Calculated properties

When TiCa3O5 [Immm, No. 71] (spin-paired calculation) is calculated with r2SCAN, the ρ_calc is 3.54 g/cm^3 and the E_coh per atom is 6.03 eV per atom.

When AlSc2La3O9 [P2_1/c, No. 14] is calculated with r2SCAN, the volume per atom is 12.5 Å³/atom.

When Ti4Cr2FeLi11O18 [C2/m, No. 12] is calculated with r²SCAN+U, the bulk elastic modulus is 123 GPa.

We ran PBEsol on NiPd6TlH2 [P4/mmm] and found that its ΔH_f is -0.14 eV per atom.

When wurtzite AgBr [P63mc] is calculated with r2SCAN, the ρ_calc is 5.12 g/cm^3, the energy above the convex hull of competing phases is 30 meV per atom and the E_coh per atom is 2.53 eV per atom. When AgBr (Fm-3m) is measured, the density is 6.5 g/cm³ (298 K) and the cohesive energy is 119 kcal/mol (six-coordinate structure).

We ran r2SCAN on Sr2Al2O5 [Pca21] and found that its volume per atom is 13.8 Å³/atom.

When YSbSe [P4/nmm] is calculated with r²SCAN+D4, the magnetic moment is 0.00 μB per atom.

We ran r2SCAN on P3N5 [P21/c] and found that its bulk elastic modulus is 105 GPa. When P3N5 (Imm2) is measured, the bulk modulus is 116 GPa (powder, synchrotron XRD in a diamond anvil cell to 32.6 GPa).

We ran r2SCAN on Y4Ge [P21/c] and found that its ρ_calc is 4.78 g/cm^3, its energy above the convex hull of competing phases is 45 meV per atom, its E_coh per atom is 4.52 eV per atom and its DOS at E_F is 0.59 per eV per atom.

We ran r2SCAN on TiFeN2 [R-3m, No. 166] (spin-paired calculation) and found that its ρ_calc is 6.40 g/cm^3, its E_coh per atom is 5.64 eV per atom and its DOS at E_F is 0.046 per eV per atom.

We ran r²SCAN+U on copper(I) ferrite [I-4m2, No. 119] and found that its maximum on-site magnetic moment is 3.71 μ_B, its magnetisation μ_0M is 0.00 T and its ferromagnetic stabilization energy relative to the lowest competing magnetic order is -235.7 meV per magnetic atom. As measured, CuFeO2 (delafosite, R-3m) has an ordered moment of 4.4 μB (for Fe). As measured, CuFeO2 (delafossite, rhombohedral, R-3m) has a saturation moment per atom of 1.25 μB (powder, in a saturating field, 8 K, pulsed-field magnetization).

When InBa2LiO4 [I-4, No. 82] is calculated with r²SCANh, the calculated E_g^dir is 4.07 eV, the calculated band gap with SOC is 4.07 eV, the ρ_calc is 5.72 g/cm^3 and the energy above the convex hull of competing phases is 118 meV per atom.